DFT results

When Cs1 O1 S1 Sc1 [Pmm2] is calculated with PW91 (remark: doubtful), the hole effective mass (harmonic mean over directions) is 0.835 m₀.
We ran r2SCAN+rVV10 on Al2 As4 B1 Ga1 [P-42m] (under biaxial strain of +2.4% in the (001) plane, other dimensions fixed) and found that its hole effective mass (harmonic mean over directions) is 0.177 m₀.
When δ-GaSe (+0.5% uniaxial deformation along [11-20]) is calculated with DFT-LDA, the hole effective mass (harmonic mean over directions) is 0.202 m₀. Experiment gives GaSe (P63mc) a hole mass of 1.17 m_e (film, 3 layers, in the basal plane, room-temperature ARPES).
When alpha-NaS is calculated with DFT-LDA, the hole effective mass (harmonic mean over directions) is 0.970 m₀.
We ran GGA-PBE on C1 Pb1 Se1 Si1 [R3m] (under 2 GPa) (remark: doubtful) and found that its hole effective mass (harmonic mean over directions) is 0.576 m₀.
When Al3 Ga1 O6 [Cm] (+1.6% uniaxial deformation along [001]) is calculated with GGA-PBE, the hole effective mass (harmonic mean over directions) is 3.296 m₀.
We ran GGA-PBEsol on Ge1 N4 Si1 Zn2 [P2_1] (+6.75% shear deformation between [001] and [010]) and found that its hole effective mass (harmonic mean over directions) is 0.684 m₀, its ΔE vs. the undeformed cell is 15.12 meV per atom and its σ_shear is 6.631 GPa.
When calcite-type GaBO3 [R-3c] (biaxially strained by -3% in the (0001) plane) is calculated with GGA-PBE (remark: doubtful), the hole effective mass (harmonic mean over directions) is 1.727 m₀ and the ΔE vs. the undeformed cell is 25.51 meV per atom.
When Cs1 F2 K1 [P4/mmm] is calculated with PBE+D3 (remark: doubtful), the hole effective mass (harmonic mean over directions) is 1.671 m₀.
When Au1 Li1 S2 [Pnnm] is calculated with WC, the hole effective mass (harmonic mean over directions) is 1.012 m₀.
When As1 Ga2 P1 [Cm] (biaxially strained by -3% in the (100) plane) is calculated with DFT-LDA, the hole effective mass (harmonic mean over directions) is 0.169 m₀, the ΔE vs. the undeformed cell is 21.70 meV per atom and the mean in-plane stress σ∥ (positive = tensile) is -5.540 GPa.
We ran r²SCAN on Al3 As4 Ga1 [P-43m] and found that its hole effective mass (harmonic mean over directions) is 0.219 m₀.
When LaSnAlTiO6 [F-43m] is calculated with AM05 (remark: doubtful), the hole effective mass (harmonic mean over directions) is 0.875 m₀.
When zinc-blende GaP [F-43m] is calculated with GGA-PBE, the hole effective mass (harmonic mean over directions) is 0.213 m₀. Experiment gives it a hole mass of 0.67 m_e (300 K).
When Na5AgF6 [P2/m] (+2.4% uniaxial strain along [100]) is calculated with PBE+D3 (remark: doubtful), the hole effective mass (harmonic mean over directions) is 9.335 m₀.
When Al1 B1 N2 [R3m] (biaxially strained by -2% in the (0001) plane) is calculated with WC (remark: doubtful), the hole effective mass (harmonic mean over directions) is 0.712 m₀.